Calculated properties

| crystal | symmetry | case | method | remark | result | experiment |
|---|---|---|---|---|---|---|
| ScIn3AlN5 | R3m | - | HSE06 | - | electron band mass 0.19 m_e | - |
| Be₂ZnSSe₂ | Cmc2₁ | - | evGW0@r²SCAN | - | calculated band gap E_g 4.6 eV | - |
| ThTlCuSe₃ | Cmcm | - | HSE06 | - | absorption edge at α = 10 μm⁻¹ 3.201 eV; reflectance at 589 nm 24.39 %; index of refraction at 589 nm 2.951; optical constant k at λ = 589 nm 0.000; index of refraction at 193 nm 1.863; optical constant k at λ = 193 nm 2.091 | - |
| Ru2Co3Si10 | R-3m | - | r²SCAN | - | volume 13 Å³ per atom | - |
| KAsHf₂O₆ | Amm2 | - | PET-OMat-S (machine-learned potential) | - | minimum optical phonon frequency ω_min at the Γ point (imaginary modes negative) -146.3 cm⁻¹ | - |
| Li₈In | I4/mmm | - | LDA | doubtful: it includes the strain energy of another functional's geometry | ΔH_f -0.1 eV/atom | - |
| silver aluminum disulfide (AgAlS₂) | R3m | - | r²SCAN | - | volume 18 Å³ per atom | AgAlS2 (P3m1): volume 18.14 Å³/atom (diffraction) |
| Co₃AgAl₄ | P3m1 | - | HSE12 | - | magnetic moment 0.7 μ_B/atom | - |
| Ba₃ScTi₂O₉ | P3̄m1 | - | r²SCAN | - | mass per unit volume 5.754 g/cc; mean nearest-neighbour (NN) spacing 2.153 angstrom; cell length a 5.743 angstrom; unit-cell edge length c 7.038 angstrom; mean Ti-site bond distance (CN = 6) 1.989 angstrom | - |
| C₁₀H₈BrN₃O₂ | P2₁/m | +1% equibiaxial strain in (001) | r²SCAN+D3(BJ) | - | cell length a 6.990 angstrom; length of lattice vector b 6.801 angstrom; unit-cell edge length c 11.32 angstrom; mass per unit volume 1.812 g/cc; mean nearest-neighbour (NN) spacing 1.202 angstrom; distance from nitrogen to the closest atom in its first coordination shell 1.235 angstrom | - |
| TaRh | Pmma | - | PET-OMAD-S (machine-learned potential) | - | shear modulus (VRH average) 76.54 GPa; E_VRH 207.4 GPa; VRH Poisson's ratio 0.355; longitudinal sound velocity v_l (polycrystalline) 4.714 km s⁻¹; speed of sound (shear waves, polycrystal) 2.235 km s⁻¹; Debye temperature from elastic constants 301.0 K | - |
| Hf₂Sn₃S₄Se₆ | P3m1 | -0.75% equibiaxial strain in (0001) | r²SCAN+D3(BJ) | - | hole effective mass m_h* harmonically averaged over directions 0.292 m_e; E(ε) − E(0) 1.408 meV/atom; average in-plane normal stress (+ tensile, − compressive) -1.175 GPa | - |
| La3Ni2Ge2 | Immm | - | PET-OMat-S (machine-learned potential) | - | minimum optical phonon frequency ω_min at the Γ point (imaginary modes negative) 45.01 cm⁻¹ | - |
| B-tantalum(V) oxide | C2/c | +0.5% equibiaxial strain in (001) | evGW0@r²SCAN | - | calculated band gap E_g 4.9 eV | unstrained Ta2O5 (phase not stated): band gap 3.9 eV |
| SiMnSe₄ | C2/m | at the lattice parameters of TiMnSe₄ | rVV10 | - | bulk elastic modulus 32 GPa | - |
| MgCd₂Zn₃S₆ | P3m1 | -1% equibiaxial strain in (112̄0) | PBEsol | - | hole effective mass m_h* harmonically averaged over directions 0.534 m_e; E(ε) − E(0) 1.723 meV/atom; average in-plane normal stress (+ tensile, − compressive) -1.138 GPa | - |
| MnSO4 | C2/c | - | WC | not the ground state | maximum spin magnetic moment on a single atom 4.405 μ_B | MnSO4 (Cmcm): ordered moment 4.8 μB (for Mn, 4.2 K, neutron powder diffraction) |
| AuMnZrS₄ | Imma | - | PET-OMat-S (machine-learned potential) | - | shear modulus (VRH average) 17.67 GPa; E_VRH 48.20 GPa; VRH Poisson's ratio 0.364; longitudinal sound velocity v_l (polycrystalline) 3.905 km s⁻¹; speed of sound (shear waves, polycrystal) 1.806 km s⁻¹; Debye temperature from elastic constants 220.8 K | - |
| KLa2NbO6 | R3 | - | MACE-MPA-0 (machine-learned potential) | - | elastic stiffness constant C44 29.05 GPa; VRH Poisson's ratio 0.303; longitudinal sound velocity v_l (polycrystalline) 4.895 km s⁻¹; speed of sound (shear waves, polycrystal) 2.602 km s⁻¹; Debye temperature from elastic constants 337.8 K | - |
| GaVO4 | Cmcm | +1.5% uniaxial strain along [100] | PET-OMat-S+D3(BJ) (machine-learned potential) | - | E(ε) − E(0) 1.600 meV/atom; applied uniaxial stress (σ > 0 for tension) 3.175 GPa | - |
| Mg₂ZrTiO₆ | P4/mmm | - | HSE06 | - | calculated band gap E_g 1.9 eV | - |
| La₃Rh₄Ge₄ | Immm | +1.5% equibiaxial strain in (001) | PET-OMAD-S (machine-learned potential) | - | volume 20 Å³ per atom | - |
| PdPtGe | P63mc | +2.4% biaxial strain in the (0001) plane | LDA | - | DOS near E_F (about ±0.2 eV) 0.381 states/eV per atom; E(ε) − E(0) 7.758 meV/atom; average in-plane normal stress (+ tensile, − compressive) 3.476 GPa | - |
| LiLaS₂ | R3̄m | - | PBEsol | without LO-TO splitting | top zone-centre optical mode 276 cm⁻¹ | - |
| Ta₂MoSi₅C₈ | R3m | - | PBEsol | - | ΔH_f 0.1 eV/atom | - |
| BaRuO₄ | I4₁/a | at the lattice parameters of CaRuO₄ | HSE06 | - | magnetic moment 0.3 μ_B/atom | - |
| VAu | P4/mmm | -3% uniaxial strain parallel to [001] | SevenNet-l3i5 (machine-learned potential) | - | E(ε) − E(0) 2.495 meV/atom; applied uniaxial stress (σ > 0 for tension) -1.503 GPa | - |
| Co2AlPb2 | P-3m1 | - | r²SCAN | - | calculated band gap E_g 0.0 eV | - |
| CoPt₆Sn | P4/mmm | - | r²SCAN | - | magnetic moment 0.5 μ_B/atom | - |
| Hf₂ZrCr₃N₆ | P6̄2m | - | LDA | - | volume 10 Å³ per atom | - |
| tetragonal β-bismuth trioxide | - | - | vdW-DF-cx | doubtful | hole effective mass m_h* harmonically averaged over directions 2.013 m_e | - |
| Ag2SiSe3 | Cmc21 | - | SevenNet-0 (machine-learned potential) | - | bulk elastic modulus 36 GPa | - |